Calculated properties

| Formula | Symmetry | System | Theory | Result | lab value |
|---|---|---|---|---|---|
| ZnCd3Te4 | P-43m | - | DFT-LDA | a 6.317 Å; density 6.013 g/cm3; average nearest-neighbour interatomic distance 2.679 Å; shortest center-to-vertex distance in the Zn coordination polyhedron 2.621 Å; maximum first-shell Zn–neighbour separation r_max 2.621 Å | - |
| TaNb₂N₃ | P2₁/m | -1% uniaxial strain parallel to [001] | r2SCAN meta-GGA | a 5.519 Å; lattice parameter b 3.075 Å; lattice parameter c 7.580 Å; density 10.56 g/cm3; average nearest-neighbour interatomic distance 2.186 Å; shortest center-to-vertex distance in the N coordination polyhedron 2.163 Å | - |
| NbSiC2 | R3m | - | GGA-PBEsol | a 3.185 Å; lattice parameter c 16.59 Å; density 4.957 g/cm3; average nearest-neighbour interatomic distance 1.954 Å | - |
| IrRhCo8 | P3m1 | -1.5% biaxial strain in the (0001) plane | GGA-PBE | a 2.548 Å; lattice parameter c 20.54 Å; density 11.02 g/cm3; average nearest-neighbour interatomic distance 2.489 Å; shortest center-to-vertex distance in the Ir coordination polyhedron 2.548 Å; maximum first-shell Ir–neighbour separation r_max 2.627 Å | - |
| TiO₂-II | - | under biaxial strain of +1.5% in the (100) plane | GGA-PBE | a 4.515 Å; lattice parameter b 5.659 Å; lattice parameter c 5.005 Å; density 4.149 g/cm3; average nearest-neighbour interatomic distance 1.881 Å; shortest center-to-vertex distance in the O coordination polyhedron 1.881 Å | TiO2 (Pbcn): a = 4.531, b = 5.501, c = 4.906 Å (powder, on the paper's own axes); unstrained TiO2 (columbite TiO2-II, Pbcn): density = 4.33 g/cm³ |
| GeSi2N4 | P21/m | +0.5% biaxial strain in the (010) plane | GGA-PBEsol | a 7.786 Å; lattice parameter b 2.958 Å; lattice parameter c 7.812 Å; density 3.925 g/cm3; average nearest-neighbour interatomic distance 1.754 Å; shortest center-to-vertex distance in the Si coordination polyhedron 1.738 Å | - |
| Mg₂IrNiO₆ | P2₁/c | - | PBE+U | a 5.120 Å; lattice parameter b 5.312 Å; lattice parameter c 9.123 Å; cell angle beta (conventional cell) 123.9 degrees | - |
| CrBSnO₅ | P3₁21 | - | PBE+U | a 7.220 Å; lattice parameter c 7.065 Å | - |